First-principles data

## Zr3N3Br2Cl in C2/m
DFT-HSE06 results
calculated min. direct gap: 2.46 eV

## KRu2P2 in I4/mmm, (001) surface
r2SCAN+rVV10 results
surface formation energy: 0.6 J/m²

## TlCu4Ga3Cl16 in Cc
DFT-HSE06 results
calculated band gap: 1.9 eV

## CdInIO6 in P321
HSE06+D3 results
calculated band gap: 2.5 eV

## CaMg2Al20 in P4/nmm, compare: mixture
DFT-PBEsol results
GGA-PBEsol atomic volume: 17.43 A^3/atom
E_f (PBEsol): -0.023 eV per atom

## BaSiAs2 in C2/m
the study of doping limits (r2SCAN, against HSE06's band edges) results
EC − EF at the n-type doping limit: 0.33 eV

## RbNaCO3 in P63/mmc
G₀W₀@r2SCAN results
min. Eg^dir (G0W0, r2SCAN start): 7.86 eV
energy of the minimum direct gap above Eg in r²SCAN-based G₀W₀: 0.00 eV

## W Σ5(210) GB with both B and H
DFT-PBE results
excess energy per unit grain boundary area: -1.33 J/m²
embrittlement potency: -0.179 eV per solute
E_seg (weakest-bound solute): -1.10 eV
eGB: 0.546 Å

## CsCl-type LaZn in Pm-3m
DFT-r2SCAN results
crystal density: 6.42 g cm⁻³
formation energy with respect to competing phases: -8 meV per atom
cohesive energy (E_coh): 3.03 eV per atom
density of states at the Fermi energy: 0.98 per eV per atom

## Ba4Pd9Ag4H2 in R-3m, (0001) surface
DFT-r2SCAN results
surface formation energy: 0.3 J/m²

## ThSe2 in Fm-3m
r2SCAN+rVV10 results
formation energy: -2.0 eV per atom

## corundum-type Ga2O3
DFT-r2SCAN results
bulk modulus B0: 235 GPa
expt.: bulk modulus 220 GPa (powder, synchrotron X-ray diffraction in a diamond-anvil cell)

## Cs2NiF6 in Fm-3m
DD-r2SCANH with spin-orbit coupling results
calculated band gap: 7.9 eV

## wurtzite AlP
DFT-r2SCAN results
volume per atom: 21 A^3/atom

## KSrP in Pnma
r2SCAN+rVV10 results
volume per atom: 31 A^3/atom

## SiC: 4H-SiC with 2 C, 1 F and 1 N added, in charge state +1, structure e8382b
PBEsol results
E − E_initial: -0.87 eV

## B-type NiSi2 contact to 2.5 × 10²⁰ cm⁻³ doped Si
PBEsol interface lineup with HSE06 bulk band edges including spin-orbit coupling results
electron injection barrier: 0.754 eV

## Ga2SeS(11-20) slab in R3m
r2SCAN+rVV10 results
ionization potential (semilocal DFT): 5.04 eV
electron affinity at the semilocal level: 3.57 eV

## Rb4In2O3 in C2/m
optB86b-vdW results
volume per atom: 26 A^3/atom

## RaSr2TeO6 in R3
DFT-PBEsol results
calculated band gap: 3.1 eV

## ThSnTe3 in Pnma
r2SCAN+rVV10 results
formation energy: -1.0 eV per atom

## MgPdCl4 in P-1, Li_Mg defect
r2SCAN, against HSE06's band edges results
position of the defect's donor level below E_CBM: 1.90 eV
acceptor ionization energy of the dopant: 0.95 eV
depth of the deepest CTL from the closest band edge: 0.94 eV

## Mg2SiS4 in Fd-3m
DFT-r2SCAN results
net magnetic moment μ: 0.0 μB/atom

## Ge, doped with 10^19.8 cm⁻³ Ga, grown at 820 °C
HSE (25% exact exchange in Si, 33% in Ge) defect energies with mass action results
remark: in holes, at the solubility limit
log10 of the doping limit per cubic centimeter: 20.66